Calculated properties

formula, symmetry, functional, formation energy [eV/atom], experiment
monoclinic Ca2BiFeO6, C2/m, r²SCAN+U, -2.17, -
tetragonal CaCo2B2N, I4/mmm, r²SCAN, -0.61, -
Ta4Fe4Si7, I4/mmm, r²SCAN, -0.47, -
CuSiF6·4H2O, P21/c, r²SCAN+rVV10, -1.82, -
Bi2S2ICl, Pmm2, r²SCAN+rVV10, -0.61, -
tetragonal PtCu3, I4/mmm, r²SCAN, -0.16, PtCu3 (Pm-3m): formation enthalpy -43.2 kJ/mol
tetragonal MgVZn6, P4/mmm, r²SCAN, -0.05, -
orthorhombic CrPaO4, Pbcn, r²SCAN+U, -3.30, -